HSE06@PBE run on AlNbO4 (aluminum niobate) (space group Cmmm, orthorhombic) finished: calculated energy band gap = 3.39 eV
SevenNet-0 (machine-learned potential) run on TaBiPb2O6 (space group Amm2, orthorhombic), biaxial ε∥ = +1.6%, (001) plane finished: atomic volume = 17.8 Å³ per atom
PBEsol run on AlGaIn2O6 (space group Cm, monoclinic) finished: calculated energy band gap = 2.01 eV
LDA run on vacancy-ordered double perovskite cesium tellurium chloride finished: calculated direct gap Eg,dir = 2.518 eV
PBE run on Bi3BePS4 (space group P-43m, cubic) (remark: doubtful) finished: effective mass of electrons = 0.14 m_e
PBE+D3(BJ) run on AuInP2O6 (space group C2, monoclinic) finished: ΔEf = -1.38 eV atom⁻¹
PBEsol run on SnSi2O6 (space group C2, monoclinic), ε_[100] = -1.5%, uniaxial finished: longest center-to-vertex distance in the O coordination polyhedron = 1.636 Å, mean ε_trans = 0.397 %
PBE run on ScFeSi (space group Pnma) finished: maximum site-projected spin moment = 0.020 μB
PBEsol run on HgCdSSe (space group Pmm2, orthorhombic) finished: ΔEf = -0.40 eV atom⁻¹
r2SCAN run on BaB2SnO6 (space group R-3) finished: ΔEf = -2.64 eV atom⁻¹
PBEsol run on Cd2PtLi (space group Fm-3m, cubic) (remark: doubtful) finished: density = 10.64 g cm⁻³
AM05 run on ZnCd2S3 (space group I-4m2, tetragonal), biaxial ε∥ = +3%, (001) plane finished: atomic volume = 23.8 Å³ per atom
PBE run on half-Heusler TaFeSb (space group F-43m), +1.5% uniaxial strain along [110] finished: atomic volume = 17.7 Å³ per atom
AM05 run on rock-salt zirconium nitride (space group Fm-3m, cubic), ε_[001] = +1.5%, uniaxial finished: density of states N(E) averaged over approximately EF ± 0.2 eV = 0.332 states/eV per atom, average vF = 10.15 10⁵ m/s, strain energy = 4.201 meV per atom, uniaxial normal stress (compression negative) = 7.444 GPa
PBE run on FeCo (space group Amm2, orthorhombic), ε_[001] = -0.5%, uniaxial finished: density of states N(E) averaged over approximately EF ± 0.2 eV = 0.883 states/eV per atom, spin polarization around the Fermi energy = -63.05 %, maximum site-projected spin moment = 2.686 μB, strain energy = 0.282 meV per atom, uniaxial normal stress (compression negative) = -1.226 GPa; vs experiment: unstrained FeCo (Pm-3m): ordered moment 2.9 μB (for Fe)
PW91 run on MnCdMgO3 (space group P3m1, trigonal) (remark: doubtful: it includes the strain energy of another functional's geometry) finished: ΔEf = -1.72 eV atom⁻¹
PBEsol run on Cs3LaBr6 (space group Fm-3m), on the lattice of Cs3ErBr6 finished: calculated energy band gap = 4.17 eV
GFN1-xTB (tight binding) run on In5ScN6 (space group P31m) finished: B0 = 80 GPa
PBE run on NiMnInAl (space group P4/mmm, tetragonal), biaxial ε∥ = +1%, (001) plane finished: calculated energy band gap = 0.00 eV
PBE run on Sn2CuZnO6 (space group Cm, monoclinic) finished: maximum site-projected spin moment = 0.596 μB
PBE run on AlTaO4 (space group Cmc21), -1.5% uniaxial strain along [001] (remark: doubtful) finished: effective mass of electrons = 2.31 m_e
LDA run on Cd3HgTe4 (space group P-43m), at 4 GPa finished: atomic volume = 30.9 Å³ per atom
PBEsol run on HgKAs (space group P6_3/mmc, hexagonal) finished: atomic volume = 29.5 Å³ per atom; vs experiment: volume 29.24 Å³/atom (diffraction)
PBEsol run on Si2CGe (space group Cm, monoclinic), biaxial ε∥ = +2%, (010) plane finished: atomic volume = 15.4 Å³ per atom
PBEsol run on SnGe2Si5 (space group P3m1, trigonal) finished: density of states N(E) averaged over approximately EF ± 0.2 eV = 0.129 states/eV per atom
PBEsol run on Zn3CdO4 (space group P3m1, trigonal), biaxial ε∥ = -0.75%, (0001) plane finished: lattice parameter a = 3.269 Å, lattice parameter c = 10.96 Å, density = 6.098 g cm⁻³, average nearest-neighbour interatomic distance = 1.981 Å, shortest center-to-vertex distance in the Cd coordination polyhedron = 2.145 Å, longest center-to-vertex distance in the Cd coordination polyhedron = 2.193 Å
LAK run on wurtzite boron phosphide finished: ΔEf = -0.48 eV atom⁻¹; vs experiment: BP (F-43m): formation enthalpy -115 kJ/mol (give or take 0.024, from β-rhombohedral boron and white phosphorus, at 298 K, by fluorine combustion calorimetry)
r2SCAN run on ZrW5N6 (space group P-31m), +1% uniaxial strain along [1-100], other dimensions held finished: calculated energy band gap = 0.00 eV
PBE run on LiGaO2 (lithium gallate) (space group P6_3/mmc, hexagonal) finished: lowest zone-centre optic mode frequency (negative when imaginary) = -191.7 1/cm, ε∞ (isotropic average) = 3.591, directionally averaged long-wavelength refractive index = 1.895, signed birefringence (nε − nω) = -0.249; vs experiment: LiGaO2 (Pna21): electronic permittivity 3.03 (along a, by spectroscopic ellipsometry), refractive index 1.7626 (single crystal, at 580 nm, middle principal value)
PBE+D3(BJ) run on Ga3InSe3S (space group P3m1, trigonal) (remark: doubtful) finished: ε∞ (isotropic average) = 7.903
PBE run on wurtzite InSb (space group P63mc) (remark: without LO-TO splitting) finished: highest optical phonon frequency at Γ = 168 1/cm; vs experiment: InSb (zincblende, F-43m): highest zone-centre phonon 179.6 cm⁻¹ (300 K, polarized micro-Raman)
PBE run on Co3FeTe8 (space group R-3, rhombohedral) finished: density of states N(E) averaged over approximately EF ± 0.4 eV = 0.571 states/eV per atom, spin polarization around the Fermi energy = 17.72 %, maximum site-projected spin moment = 0.593 μB